Crystal  Symmetry  System  Theory  Remark  Atomic volume [Å³ per atom]  lab value
EuPd6Bi  Cmmm  -  PBEsol  -  17.0  -
NaRuS2  P-3m1  -  LDA  -  17.1  -
V5W3Pd4  I4mm  I4mm atomic arrangement with 33% mixed pairs  PBEsol  -  14.3  -
Y6Ru4ZnCd  P4/mmm  uniaxial [001] strain of -0.75%  PBEsol  -  20.4  -
ZrTi2N3  I4/mmm  uniaxial [110] strain of -0.75%  BLYP  -  11.0  -
Na6AsPS8  Pm  uniaxial [001] strain of -2%  SG4  -  26.4  -
CuSbTe3  Cmc21  -  PBEsol  -  30.1  -
Ga2TeSe  P-6m2  -  SCAN+rVV10  -  27.7  -
V6MnCo  Cmmm  at 5 GPa  MACE-MPA-0 (machine-learned potential)  -  12.4  -
Lu2Rh5B4  Fmmm  -  r2SCAN  -  13.2  -
KIrSe2  P-3m1  -  PBEsol  -  22.7  -
Co2Ni3Al3  Amm2  at 10 GPa  r2SCAN  doubtful: it relaxed to a cell whose proportions differ from the given one's by over 8%  10.9  -
Sc4CoPd2Zn  R-3m  -  PET-OMat-S (machine-learned potential)  -  17.7  -
CsMnBr3  P63/mmc  -2% biaxial strain in the (0001) plane  PBEsol  not the ground state  30.5  unstrained CsMnBr3 (P63/mmc): volume = 32.76 Å³/atom (diffraction)
Ta3NbC5  Cm  -  PBEsol  -  11.8  -
Cs3Rb3Bi2  P3m1  biaxially strained by +0.8% in the (0001) plane  r2SCAN  -  55.9  -
ZrNi2In5  I4/mmm  biaxially strained by +0.5% in the (001) plane  AM05  -  18.4  -
Sr4AuZn3  Pmm2  -  vdW-DF-C09  -  29.0  -
ZnHg2STe2  P3m1  -  SG4  -  29.2  -
CrSn  P213  -  PBEsol  not the ground state  16.8  -
AuNiSn  P-62m  -  HSE06  -  16.7  -
Ti3VO8  C222  -2.25% biaxial strain in the (100) plane  PET-OMat-S (machine-learned potential)  -  11.4  -
PuNi3  R-3m  -  PBEsol  -  13.6  volume = 14.64 Å³/atom (diffraction)
IrNi3Cu2  P-3m1  -  r2SCAN  -  11.6  -
Pd3Cu7  C2/m  -  MEAM (force field)  -  12.2  -
Nb4Mn4Ni4Zn3Ga  P-43m  -  PBEsol  -  12.8  -
HfIr5In4  P4/mmm  -  OFR2  -  16.7  -
Ti4VGe3  I4/mcm  uniaxial [110] strain of +2.4%  r2SCAN  -  15.6  -
Y4IrO3  Cmmm  -  r2SCAN  -  16.6  -
Sc4RhCo2Mg  R-3m  -  PBEsol  -  16.5  -
Al3Mo5  Imm2  -  r2SCAN  -  15.3  -
CdMg4S2Se3  I-4m2  -  PET-OMat-S (machine-learned potential)  -  25.9  -